Within WC, Fe2CoPtB4 [Pm] is found to have a near-Fermi-level density of states (DOS, window half-width ≈ 0.2 eV) of 0.514 states/eV per atom, a spin polarization near the Fermi level of -48.04 % and a highest spin magnetic moment among all atomic sites of 1.037 Bohr magnetons.
Within PBEsol, Hg2Ga [P-62m] (constrained to the Ag2Ga lattice) is found to have a near-Fermi-level density of states (DOS, window half-width ≈ 0.2 eV) of 0.322 states/eV per atom.
PtCu2Al3 [P4/mmm] was studied in PBEsol, where its near-Fermi-level density of states (DOS, window half-width ≈ 0.2 eV) equals 0.270 states/eV per atom, its Drude plasma energy ħω_p averaged over directions equals 6.397 eV, its ab-plane unscreened plasma frequency equals 7.158 eV, its ωp ∥ c equals 4.505 eV, its (ρλ)_avg over directions equals 11.54 10⁻¹⁶ Ω m² and its ρλ perpendicular to the c-axis equals 9.505 10⁻¹⁶ Ω m².
V3Mn3Sn2 [Pm] (at 5 GPa) was studied in AM05, where its near-Fermi-level density of states (DOS, window half-width ≈ 0.2 eV) equals 0.860 states/eV per atom, its spin polarization near the Fermi level equals 4.32 % and its highest spin magnetic moment among all atomic sites equals 1.488 Bohr magnetons.
MgZnGeSb2 [P-6m2] (at 1.5 GPa) was studied in LAK, where its near-Fermi-level density of states (DOS, window half-width ≈ 0.2 eV) equals 0.334 states/eV per atom.
Within r2SCAN, GeSi2C2Sn [Imm2] is found to have a near-Fermi-level density of states (DOS, window half-width ≈ 0.2 eV) of 0.230 states/eV per atom.
Ta2AlN3 [Immm] (8 GPa) was studied in r2SCAN, where its near-Fermi-level density of states (DOS, window half-width ≈ 0.2 eV) equals 0.246 states/eV per atom.
cubic perovskite CaNiH3 was studied in r2SCAN, where its near-Fermi-level density of states (DOS, window half-width ≈ 0.2 eV) equals 0.168 states/eV per atom.
SnSi4C2Ge3 [Cm] (uniaxial strain ε = +2% along [001]) was studied in PBE, where its near-Fermi-level density of states (DOS, window half-width ≈ 0.2 eV) equals 0.130 states/eV per atom, its strain energy equals 4.279 meV/atom and its tension-positive uniaxial stress equals 3.981 GPa.
Within LAK, W3Mo2N5 [Cm] is found to have a near-Fermi-level density of states (DOS, window half-width ≈ 0.2 eV) of 0.497 states/eV per atom.
Within LDA, HfTiN [Pmn21] (uniaxial strain ε = -0.8% along [010]) is found to have a near-Fermi-level density of states (DOS, window half-width ≈ 0.2 eV) of 0.476 states/eV per atom.
AuCu4In3 [P-6m2] was studied in optB88-vdW, where its near-Fermi-level density of states (DOS, window half-width ≈ 0.2 eV) equals 0.320 states/eV per atom.
Ru3Pt [Imm2] (+0.75% biaxial strain in the (001) plane) was studied in r2SCAN, where its near-Fermi-level density of states (DOS, window half-width ≈ 0.2 eV) equals 1.074 states/eV per atom, its mean Fermi speed equals 3.956 10⁵ m/s, its strain energy equals 3.004 meV/atom and its mean in-plane stress σ∥ (positive = tensile) equals 4.551 GPa.
Within AM05, Mn4SeTe3 [P-6m2] (remark: not the ground state) is found to have a near-Fermi-level density of states (DOS, window half-width ≈ 0.2 eV) of 0.879 states/eV per atom, a spin polarization near the Fermi level of -26.13 % and a highest spin magnetic moment among all atomic sites of 3.603 Bohr magnetons.
Within LDA, IrAl [Pm-3m] (on the lattice of NiAl) (remark: doubtful) is found to have a near-Fermi-level density of states (DOS, window half-width ≈ 0.2 eV) of 0.167 states/eV per atom and a mean Fermi speed of 5.957 10⁵ m/s.
Measurements on VMn2Al (Fm-3m) find an ordered moment of 1.5 μB (for Mn, give or take 0.3, by neutron diffraction). Within PBE, Heusler VMn2Al [Fm-3m] (remark: doubtful) is found to have a near-Fermi-level density of states (DOS, window half-width ≈ 0.2 eV) of 0.702 states/eV per atom, a mean Fermi speed of 2.232 10⁵ m/s, a spin polarization near the Fermi level of -93.47 % and a highest spin magnetic moment among all atomic sites of 1.327 Bohr magnetons.